Computed values

When RbCrCl3 (P-1) is calculated with r2SCAN+U+rVV10, the average on-site force constant of Rb is 21 N/m, the average on-site force constant of Cr is 133 N/m and the average on-site force constant of Cl is 66 N/m.
When Ca3Rh(CN)3 (P63/m) is calculated with r²SCAN, the vibrational Helmholtz energy A_vib at 50 K is 80 meV per atom, the vibrational Helmholtz energy A_vib at 100 K is 78 meV per atom, the vibrational Helmholtz energy A_vib at 200 K is 67 meV per atom, the vibrational Helmholtz energy A_vib at 298 K is 48 meV per atom, the vibrational Helmholtz energy A_vib at 600 K is -46 meV per atom and the vibrational Helmholtz energy A_vib at 1000 K is -223 meV per atom.
When Sr₆P₃N (R-3) (for T = 600 K) is calculated with r2SCAN+rVV10, the median free path of the heat carriers is 19 nm, the median heat-carrier speed is 2.0 km s⁻¹ and the median relaxation time of heat-carrying phonons is 8.3 ps.
We ran PBEsol with spin–orbit coupling on CrB-type ThRu and found that its plasma frequency ω_p is 3.7 eV, its root-mean-square Fermi velocity is 0.42 ×10⁶ m/s, its total DOS at the Fermi level (both spins) is 0.64 per eV per atom, its total e–ph coupling constant is 0.37, its electron-phonon coupling parameter for transport is 0.39 and its phonon energy at which the cumulative transport electron-phonon coupling reaches half its total is 12 meV.
When negative charge carriers (e⁻) in LaB₂C₂ (P4/mbm) is calculated with r2SCAN with spin–orbit coupling (remark: The undoped crystal's own electrons and holes change the coefficient by 10 μV/K or more up to 10²¹ per cm³ at 300 K, up to 10²¹ at 600 K and up to 10²¹ at 900 K, and the second set's often at heavier doping and lower temperature too. Those values hang on the overlap, and on giving electrons and holes the same relaxation time. r2SCAN can close a real gap), the highest power factor normalised by the relaxation time at 300 K is 0.64 ×10¹⁰ W/(m K² s), the highest power factor normalised by the relaxation time at 600 K is 2.5 ×10¹⁰ W/(m K² s) and the highest power factor normalised by the relaxation time at 900 K is 5.7 ×10¹⁰ W/(m K² s).
When KNa₂BN₂ (I4/mmm) is calculated with r²SCAN, the volume per atom is 15.1 A^3/atom.
We ran r2SCAN with spin–orbit coupling on negative charge carriers (e⁻) in Cu₃AsS₄ (P-43m) (remark: The undoped crystal's own electrons and holes change the coefficient by 10 μV/K or more up to 10²¹ per cm³ at 300 K, up to 10²¹ at 600 K and up to 10²¹ at 900 K, and the second set's often at heavier doping and lower temperature too. Those values, of which some even have their sign reversed, hang on the overlap, and on giving electrons and holes the same relaxation time. r2SCAN can close a real gap. HSE06 gives these bands no gap) and found that its 900 K Seebeck coefficient when doped to 1e+18 carriers per cubic centimeter is 43 μV/K, its 900 K Seebeck coefficient when doped to 1e+19 carriers per cubic centimeter is 43 μV/K, its 900 K Seebeck coefficient when doped to 1e+20 carriers per cubic centimeter is 42 μV/K and its 900 K Seebeck coefficient when doped to 1e+21 carriers per cubic centimeter is 22 μV/K.
When ordered Cd₀.₅Zn₀.₅Se (Pmn2₁) is calculated with r2SCAN and r2SCAN+rVV10 (remark: signs depend on the cell's orientation), the bare electronic contribution to r33 is 2.66 pm/V, the bare electronic contribution to r13 is -1.12 pm/V, the bare electronic contribution to r23 is -1.08 pm/V, the bare electronic contribution to r51 is -1.11 pm/V and the bare electronic contribution to r42 is -1.09 pm/V.
When Ba₂NbWO₆ (Fm-3m) is calculated with r2SCAN+U (remark: without LO-TO splitting), the ω_max(Γ) is 728 cm^-1.
We ran r²SCAN on BaAgCuS₂ (Cmme) and found that its highest polar LO phonon frequency is 385 cm^-1.
When ErBi₂O₄Cl (P4/mmm) (for T = 300 K) is calculated with r²SCAN, the frequency at 50% cumulative lattice thermal conductivity is 61 cm^-1 and the frequency at 90% cumulative lattice thermal conductivity is 313 cm^-1.
When hole-type charge carriers in Ta₃O₆N (Cm) is calculated with r2SCAN with spin–orbit coupling, the highest power factor normalised by the relaxation time at 300 K is 6.6 ×10¹⁰ W/(m K² s), the highest power factor normalised by the relaxation time at 600 K is 7.2 ×10¹⁰ W/(m K² s) and the highest power factor normalised by the relaxation time at 900 K is 7.6 ×10¹⁰ W/(m K² s).
We ran r²SCAN on LaNb₃O₉ (P2₁/m) and found that its average ion-clamped dielectric constant is 5.53.
We ran r²SCAN on calcium metatantalate (CaTa₂O₆) (P4₂/mnm) and found that its Ca RMS displacement per axis at 0 K is 0.047 Å, its Ta RMS displacement per axis at 0 K is 0.029 Å and its O RMS displacement per axis at 0 K is 0.056 Å.
Measurements on AlPO4 (P3121) find a refractive index of 1.5034 (at 2000 nm, in the basal plane, minimum deviation in a prism) and a refractive index of 1.529 (at 589 nm, along c, mineralogical optical data). We ran r²SCAN on berlinite (aluminum phosphate) (P3₁21) and found that its ordinary refractive index is 1.521 and its refractive index for light polarized along the c axis is 1.529.
We ran r2SCAN+rVV10 on 1T-titanium ditelluride (P-3m1) (for T = 300 K) (remark: metallic, and in good metals electrons carry most of the heat; the lattice part leaves out scattering by electrons, so may be too high) and found that its charge-carrier thermal conductivity LσT at 300 K calculated with r²SCAN is 8.3 W/(m K), its κ_ph ∥ a is 12 W/(m K), its lattice thermal conductivity along [010] is 12 W/(m K) and its lattice thermal conductivity κ_l in the c direction is 1.8 W/(m K).